Within r2SCAN, a neutral Pt-on-Ru antisite (6-fold site) in La8Ru3Pt2 (P-1) (supercell of 26 atoms) is found to have a DOS near EF (about ±0.4 eV) of 0.714 states/eV per atom. Within OFR2, YRuZn2 (I4/mmm) is found to have a DOS near EF (about ±0.2 eV) of 0.372 states/eV per atom and an average vF of 6.089 10⁵ m/s. The (001) face of Ti2TaGe6 (C222) (t_film = 20.2 Å) was studied in r2SCAN, where its surface formation energy equals 1.65 J/m². ScInO (R-3m) was studied in r2SCAN, where its V/N equals 17.6 A^3/atom. Within LDA, Mn3Pt2Ni5 (Pmmm) is found to have a DOS near EF (about ±0.2 eV) of 1.235 states/eV per atom, a spin polarization near the Fermi level of 5.98 % and a largest local magnetic moment (spin contribution) of 3.498 μ_B. Within r2SCAN, the (0001) face of Au2AgZn4 (R-3m) (t_film = 20.7 Å) is found to have a workfunction of 4.17 eV. Zn substituting for Mo (site 2 of 2) in β′-MoO3 (P21/c) (1 in 8) was studied in PBEsol, where its total spin magnetic moment of the cell equals 4 μ_B and its largest local magnetic moment (spin contribution) equals 1.101 μ_B. A Hf atom occupying a Cd lattice site in Cd2GeAs4 (Pnma) (1-in-8 replacement) was studied in SCAN+rVV10 (remark: doubtful: it includes the strain energy of another functional's geometry), where its ΔE_sub equals 0.11 eV. The (110) face of Ba2YOsO6 (Fm-3m) (t_film = 5.9 Å) was studied in r2SCAN (remark: not the ground state), where its magnetization M equals 0.30 μB per atom. Within r2SCAN+rVV10, Rb2MgFeH6 (P-3m1) is found to have an E_f of -0.30 eV/atom. Within PBEsol+U, In substituting for Sr in cubic SrTiO3 (Pm-3m) (1 in 8) (remark: doubtful) is found to have a theoretical largest spacing between adjacent energy levels near the Fermi level of 0.942 eV. Experiment gives undoped SrTiO3 (Pm-3m) a band gap of 3.2 eV (powder, photoelectrochemical photocurrent spectrum). A neutral As-on-Al antisite (site 2 of 2) in Ga2Al3As5 (C2) (40-atom host supercell, chemical potentials taken from the elemental phases) was studied in r2SCAN, where its defect formation enthalpy ΔHf equals 2.76 eV. Within r2SCAN, the (001) face of VIr2 (I4_1/amd) (t_film = 17.3 Å) is found to have a DOS near EF (about ±0.2 eV) of 0.763 states/eV per atom, a spin polarization near the Fermi level of 34.80 % and a largest local magnetic moment (spin contribution) of 1.152 μ_B. The (110) surface of NaCdSbS3 (C2/c) (8.5 Å film) was studied in HISS, where its conduction band minimum below the vacuum level equals 4.02 eV. A Mg atom occupying a Bi lattice site in Bi2Ge3O9 (P6_3/m) (1-in-4 replacement) was studied in PBEsol (remark: doubtful: the moment doesn't fit the electron count, so bands are partly filled on this k-mesh), where its total spin magnetic moment of the cell equals 0.527 μ_B and its largest local magnetic moment (spin contribution) equals 0.084 μ_B. Within r2SCAN+rVV10, an atomically thin sheet of PdGeS3 (Cmc2_1) (layer count 1) is found to have an average nearest-neighbor distance of 2.256 Å, a separation of the outermost nuclei along the surface normal of 8.408 Å, a lattice parameter a of 3.452 Å and a cell parameter along the b axis of 5.960 Å. Within PBEsol, Al5PSb3As (Cm) is found to have an orientationally averaged effective hole mass (harmonic average) of 0.317 mₑ, a shear modulus (VRH average) of 33.21 GPa, a VRH-averaged elastic modulus E of 84.53 GPa, a highest Gamma-point phonon wavenumber of the calculated cell of 410.2 cm-1, an E_mix (ref. Al5PAs4 and Al5PSb4, both Imm2) of 10.74 meV/atom and a VRH Poisson's ratio of 0.273. Within HSE06, a (110)-oriented slab of Rb2TeO2F4 (thickness ≈ 10 Å, indexed as {10-10} in the underlying hexagonal cell, Tl substituted for the outermost Rb) is found to have a theoretical band-gap energy of 4.53 eV. Within optPBE-vdW, the (110) surface of Mn2CoSn (F-43m) (6.3 Å film) is found to have a theoretical band-gap energy of 0.00 eV. A Cl atom occupying a S lattice site (site 3 of 5) in a sheet of Hf3Ti2S10 (1-in-20 replacement) was studied in vdW-DF (remark: doubtful), where its theoretical largest spacing between adjacent energy levels near the Fermi level equals 0.808 eV. A neutral Ga vacancy (site 1 of 3) in a sheet of InGa3Se4 (32-atom cell, from the pure elements) was studied in r2SCAN+rVV10 (remark: doubtful: it includes the strain energy of another functional's geometry), where its defect formation enthalpy ΔHf equals 2.10 eV. Within HLE17, the (001) face of hafnium disulphide (Fd-3m) (t_film = 10.2 Å) is found to have a conduction band minimum below the vacuum level of 6.13 eV. Within r2SCAN, K4CdP2 (R-3m) is found to have a V/N of 36.1 A^3/atom. A (10-10)-oriented slab of Mn3Cu4Ge2 (~12 Å thick, indexed on the ordered crystal's axes, outermost Cu replaced by Ni) was studied in HSE06, where its DOS near EF (about ±0.2 eV) equals 0.325 states/eV per atom, its spin polarization near the Fermi level equals -22.31 % and its largest local magnetic moment (spin contribution) equals 4.152 μ_B.